1. Fr4AgBr3 (Cmmm): TASK (remark: doubtful) mh* (harmonic average over directions) 2.674 m_e
2. CrCl6 (P-31m), on the lattice of MoCl6: rev-vdW-DF2 magnetic moment per atom 0.0 Bohr magnetons per atom
3. cubic NbYBa2O6 (Fm-3m), (001)-plane biaxial strain: +0.8%: r²SCAN volumetric mass density 5.991 g/cm3, mean nearest-neighbour distance 2.222 Å, min. Y–1NN distance 2.224 Å, largest Y–ligand distance in the first coordination shell 2.256 Å, lattice strain perpendicular to the (001) planes -0.400 % [measured: unstrained NbYBa2O6 (Fm-3m): density 6.11 g/cm³]
4. Lu4AlSiNO8 (P21/c): HSE (remark: doubtful) mh* (harmonic average over directions) 3.748 m_e
5. hexagonal Cu5Hg (P-62m): GGA-PBEsol bulk elastic modulus 147 GPa
6. BaLa2O2 (I4/mmm): rSCAN (remark: doubtful: it includes the strain energy of another functional's geometry) E_form -2.5 eV/atom
7. InGaAlAs3 (P3m1): GGA-PBEsol (remark: without LO-TO splitting) top zone-centre optical mode 354 1/cm
8. orthorhombic Ag4Pd3Mn (Immm), ferromagnetic configuration: LAK mean density of states in a window of roughly ±0.4 eV centred on EF 0.279 states/eV per atom, DOS spin polarization near EF -14.17 %, maximum atom-resolved spin moment 4.250 Bohr magnetons
9. Cu3Ti-type SnCu3, under +3% shear between [010] and [100]: r²SCAN mean density of states in a window of roughly ±0.2 eV centred on EF 0.257 states/eV per atom, strain-induced change in total energy 2.586 meV per atom, shear stress component 1.900 GPa
10. rhombohedral Pb3Si13 (R3m), uniaxial [0001] strain of +3%, laterally clamped: r²SCAN mean density of states in a window of roughly ±0.4 eV centred on EF 0.154 states/eV per atom, strain-induced change in total energy 9.501 meV per atom, applied uniaxial stress (σ > 0 for tension) 4.160 GPa
11. rhombohedral Zn2HgBe2Se5 (R3m): GGA-PBEsol mean atomic volume 21 Å³ per atom
12. tetragonal Al3Ru4W (I4/mmm): PET-OMat-S (machine-learned potential) VRH shear modulus G 117.5 GPa, E_VRH 301.0 GPa, elastic stiffness coefficient c11 387.6 GPa, elastic stiffness coefficient c12 155.0 GPa, elastic stiffness coefficient c13 144.1 GPa, elastic stiffness coefficient c33 391.1 GPa
13. Hg2GeTe4 (I-42m): PBEsol+D3(BJ) mh* (harmonic average over directions) 0.129 m_e [measured: Hg2GeTe4 (I-4): hole mass 0.21 m_e (polycrystal, 323 K, density-of-states mass from Seebeck and Hall data)]
14. hexagonal GaMnO3 (P63/mmc): HSE theoretical energy gap 0.0 eV
15. monoclinic Ca5SrSe6 (C2/m): r²SCAN (remark: doubtful) electron effective mass 0.40 m_e
16. rhombohedral GaBiTe3 (R3m), at the lattice parameters of BiSbTe3: r²SCAN mean density of states in a window of roughly ±0.2 eV centred on EF 0.751 states/eV per atom
17. M-type GdTaO4 (C2/c): SevenNet-0 (machine-learned potential) mean atomic volume 13 Å³ per atom [measured: GdTaO4 (P2/c): volume 12.61 Å³/atom (diffraction)]
18. C2H6Cd (P21/c): MACE-MPA-0 (machine-learned potential) (remark: doubtful: it includes the strain energy of another functional's geometry) E_form -0.1 eV/atom
19. rhombohedral Ni6Pd (R-3m): GGA-PBEsol mean density of states in a window of roughly ±0.2 eV centred on EF 1.673 states/eV per atom, DOS spin polarization near EF -77.99 %, maximum atom-resolved spin moment 0.678 Bohr magnetons
20. CoIn2Si2 (C2/m): DFT-LDA mean density of states in a window of roughly ±0.2 eV centred on EF 0.505 states/eV per atom
21. tetragonal In7P5As2 (I-4m2): GFN1-xTB (tight binding) (remark: without LO-TO splitting) top zone-centre optical mode 351 1/cm
22. hexagonal RhBaO3 (P63/mmc): PET-OMAD-S (machine-learned potential) mean atomic volume 14 Å³ per atom
23. triclinic C22H12S4 (P-1): r2SCAN+D3(BJ) mean atomic volume 11 Å³ per atom [measured: volume 10.92 Å³/atom (93 K, diffraction)]
24. Si2H2Cl4 (P21/c): LAK theoretical energy gap 5.2 eV